Simulation summary

We ran r2SCAN on LaRh$_{3}$Bi$_{2}$ (space group No. 11) and found that its V/N is 21.9 A^3/atom.
We ran r2SCAN on Zr$_{3}$B$_{4}$ (space group No. 71) and found that its V/N is 12.1 A^3/atom.
We ran r2SCAN+U on Rb2Cu3NiF12 (space group R-3m) and found that its V/N is 14.4 A^3/atom.
When Ni$_{12}$Sn$_{3}$Ge (space group No. 123) is calculated with r2SCAN, the V/N is 12.2 A^3/atom.
When ErZn$_{2}$ (space group No. 74) is calculated with r2SCAN, the V/N is 19.1 A^3/atom.
We ran r2SCAN on Mg$_{3}$In$_{5}$ (space group No. 8) and found that its V/N is 24.3 A^3/atom.
We ran r2SCAN on CaB$_{4}$Se$_{7}$ (space group No. 31) and found that its V/N is 19.2 A^3/atom.
We ran r2SCAN on Ba$_{2}$Cu$_{15}$Zn$_{2}$ (space group No. 166) and found that its V/N is 15.0 A^3/atom.
When Y$_{6}$GeP$_{2}$S$_{3}$ (space group No. 12) is calculated with r2SCAN, the V/N is 22.6 A^3/atom.
We ran r2SCAN+rVV10 on LaZnGeBr (space group R-3m) and found that its V/N is 26.6 A^3/atom.
We ran r2SCAN+U on ZnCr2(SeO3)4 (space group Pc) and found that its V/N is 13.6 A^3/atom.
When MgAg$_{2}$In (space group No. 225) is calculated with r2SCAN, the V/N is 18.7 A^3/atom.
When Ra$_{2}$AlCmO$_{5}$ (space group No. 11) is calculated with r2SCAN, the V/N is 17.4 A^3/atom.
When RbAm$_{2}$Cl$_{8}$ (space group No. 12) is calculated with r2SCAN+rVV10, the V/N is 25.6 A^3/atom.
When Sr$_{2}$MnZrSe$_{5}$ (space group No. 36) is calculated with r2SCAN+rVV10, the V/N is 25.9 A^3/atom.
We ran r2SCAN on Sc$_{3}$CrAl$_{3}$Ge$_{2}$ (space group No. 189) and found that its V/N is 17.6 A^3/atom.
When HfW2 (Fd-3m) is measured, the volume is 18.08 Å³/atom (diffraction). When C15 HfW$_{2}$ (space group No. 227) is calculated with r2SCAN, the V/N is 18.2 A^3/atom.
We ran r2SCAN on CaLaRh2 (space group P4/mmm) and found that its V/N is 21.1 A^3/atom.
When MgFe$_{2}$O$_{5}$ (space group No. 63) is calculated with r2SCAN+U, the V/N is 11.0 A^3/atom.
We ran r2SCAN on Ba$_{2}$CeSnO$_{6}$ (space group No. 225) and found that its V/N is 15.7 A^3/atom.
As measured, TlNO3 (Pnma) has a volume of 15.61 Å³/atom (300 K, diffraction). We ran r2SCAN on TlNO$_{3}$-III and found that its V/N is 15.1 A^3/atom.
We ran r2SCAN on MgCdS$_{2}$ (space group No. 12) and found that its V/N is 19.1 A^3/atom.
When CaPbSn2S4 (space group P2/m) is calculated with r2SCAN+rVV10, the V/N is 24.6 A^3/atom.
When FrAgGeF$_{6}$ (space group No. 149) is calculated with r2SCAN, the V/N is 20.8 A^3/atom.